Simulation summary

Crystal  Space group  System  Functional  Result  experiment
Cd1 S1 Se1 Sn1  -  ultrathin sheet  PBE  formation energy -0.33 eV per atom  -
Ca1 La4 Se8 Zn1  I-4  -  PBE  calculated Eg^dir 1.004 eV  -
Br1 I1 Tl2  P4/mmm  -  PBEsol  mean atomic volume 38.4 Å³/atom  -
Ga4 N1  P-43m  same cell size and shape as Fe4N  rSCAN  electronic density of states near the Fermi level (within about 0.2 eV) 0.426 states/eV per atom  -
NbV  Cmmm  -  MACE-MPA-0 (machine-learned potential)  formation energy 0.06 eV per atom  -
Lu1 O3 Sc1  I4/mcm  -  r2SCAN  formation energy -3.55 eV per atom  -
Ba3 Br8 Ca1  Pm-3m  -  PET-MAD-S 1.6+D3(BJ) (machine-learned potential)  G_VRH 9.18 GPa; VRH Young's modulus 24.97 GPa; C11 55.00 GPa; C12 17.14 GPa; C44 5.39 GPa; VRH Poisson's ratio 0.360  -
bcc Ni  -  -  AM05  mean atomic volume 10.4 Å³/atom  Ni (Fm-3m): volume 10.94 Å³/atom (293 K, diffraction)